When a sheet of Hf3S3Se2Te (space group R3) (1 layer) is calculated with rVV10, the formation energy is -1.30 eV per atom.

We ran HISS on a (11-20) film of BaMoF6 (about 11 Å thick (on the ordered crystal's own axes), with Br for the outermost F) and found that its theoretical band gap is 0.87 eV.

We ran GGA-PBEsol on L12 Fe<sub>3</sub>Ga and found that its volume is 11.6 Å³ per atom. In the lab, Fe3Ga (Pm-3m) shows a volume of 12.45 Å³/atom (diffraction).

When Ba<sub>3</sub>MgZn<sub>5</sub>Sb<sub>6</sub> (space group P31m) is calculated with r²SCAN, the volume is 29.7 Å³ per atom.

When the neutral Au vacancy in Au<sub>2</sub>Ag<sub>3</sub> (space group C2/m) (30-atom host supercell) is calculated with r²SCAN, the density of states within about 0.4 eV of the Fermi level is 0.242 states/eV per atom.

We ran GGA-PBEsol on the (100) surface of La<sub>2</sub>Ir<sub>2</sub>Pt<sub>2</sub>P<sub>3</sub> (space group I-4m2) (8.2 Å thick film) and found that its theoretical band gap is 0.00 eV.

When a Bi substitutional on S in Ag<sub>3</sub>AsS<sub>4</sub> (space group I-42m) (substitution level 1/32) is calculated with r2SCAN+D3(BJ), the substitution energy is 1.35 eV.

When a Cu substitutional on Fe (site 2 of 2) in FeSi<sub>2</sub> (space group Cmce) (substitution level 1/8) is calculated with mTASK, the theoretical gap between filled and empty levels is 0.000 eV.

When a neutral B interstitial in YPd<sub>3</sub>AuB (space group P-31m) (36-atom host supercell) is calculated with BEEF-vdW, the density of states within about 0.4 eV of the Fermi level is 0.414 states/eV per atom.

We ran HSE on CsH (space group P6<sub>3</sub>/mmc) and found that its theoretical smallest direct gap is 3.090 eV. Experiment gives CsH (Fm-3m) a band gap of 4.4 eV (at zero pressure).

We ran PET-OMat-S+D3(BJ) (machine-learned potential) on Ba<sub>3</sub>Ca<sub>3</sub>As<sub>2</sub>P<sub>4</sub> (space group P-62m) and found that its shear modulus (Hill average) is 23.34 GPa, its Young's modulus (Hill average) is 59.70 GPa, its elastic constant C11 is 68.13 GPa, its elastic constant C12 is 29.54 GPa, its elastic constant C13 is 32.81 GPa and its elastic constant C33 is 79.60 GPa.

When a two-dimensional structure of HfTi<sub>2</sub>Te<sub>6</sub> (space group P-31m) (2L) is calculated with r2SCAN+SOC, the density of states within about 0.2 eV of the Fermi level is 0.413 states/eV per atom.

We ran HSE on a vanadium substitutional on Cr in CrO<sub>2</sub>F<sub>2</sub> (space group P2<sub>1</sub>/c) (substitution level 1/8) and found that its net spin moment of the cell is 1 μB and its largest spin moment on one atom is 0.653 μB.

We ran r2SCAN+SOC on the (10-10) surface of LaAu<sub>2</sub>AgAl<sub>2</sub> (space group P-3m1) (11.5 Å thick film) (remark: doubtful: it includes the strain energy of another functional's geometry) and found that its surface energy is 1.38 J/m².

When the (100) surface of Fe<sub>5</sub>Ni<sub>7</sub> (space group C2/m) (10.5 Å thick film) is calculated with r²SCAN, the surface energy is 2.49 J/m².

We ran HSE on the (101) surface of V<sub>8</sub>Sn (space group I4/mmm) (5.8 Å thick film) (remark: doubtful: it includes the strain energy of another functional's geometry) and found that its surface energy is 2.35 J/m².

We ran r²SCAN on NbMn<sub>4</sub>In (space group F-43m) and found that its density of states within about 0.4 eV of the Fermi level is 0.589 states/eV per atom, its spin polarisation near the Fermi level is -14.59 % and its largest spin moment on one atom is 3.848 μB.

We ran r2SCAN+D3(BJ) on NbPt<sub>3</sub>S<sub>8</sub> (space group P-3m1) (remark: doubtful: the cell and its end members may not have kept one structure) and found that its energy of mixing from PtS2 and NbS2 in the P-3m1 structure is 107.4 meV/atom.

When the (010) surface of RuBiSb (space group P2<sub>1</sub>/c) (10.2 Å thick film) is calculated with PBEsol+DMFT, the largest lasting moment of a d shell in the paramagnet is 0.101 μB, the largest instantaneous moment of a d shell is 1.455 μB and the mass enhancement of the quasiparticles is 1.101.

We ran GGA-PBEsol on CaP<sub>4</sub> (space group P2<sub>1</sub>/c) and found that its shear modulus (Hill average) is 22.19 GPa, its Young's modulus (Hill average) is 58.15 GPa, its Poisson's ratio (Hill average) is 0.310, its longitudinal speed of sound in a polycrystal is 5.784 km/s and its transverse speed of sound in a polycrystal is 3.033 km/s.

We ran TPSSh on LiCdInSe<sub>3</sub> (space group P1) and found that its theoretical band gap is 1.87 eV.

We ran r²SCAN on a Sn substitutional on Ge in Cr3Si-type V<sub>3</sub>Ge (substitution level 1/8) and found that its lattice constant a is 4.762 Å, its mean distance from the doped site to its 12 nearest neighbours is 2.742 Å and its change in volume per atom is 1.682 %.

We ran r2SCAN+D4 on a S substitutional on O (site 3 of 4) in Rb<sub>4</sub>CuSi<sub>2</sub>O<sub>7</sub> (space group P-1) (substitution level 1/14) and found that its substitution energy is 2.54 eV.

We ran LDA on the (11-20) surface of BaAgZn<sub>2</sub> (space group R3m) (11.2 Å thick film) (remark: doubtful: it includes the strain energy of another functional's geometry) and found that its surface energy is 0.83 J/m².